Computed values

Formula, Symmetry, Theory, Elastic constant C13 [GPa], Elastic constant C33 [GPa], Elastic constant C44 [GPa], Poisson's ratio (Hill average), Vickers hardness (empirical estimate) [GPa], Longitudinal speed of sound in a polycrystal [km/s], measured
w-boron nitride, "P63mc, No. 186", DFT-PBEsol, 61.41, 1047, 332.9, 0.122, 58.73, 16.07, "Knoop hardness 33.34 GPa (wurtzite), longitudinal speed of sound 16 km/s (wurtzite, orientational average, inelastic X-ray scattering); BN (F-43m): Poisson's ratio 0.12 (single crystal, dense-aggregate value from single-crystal elastic constants)"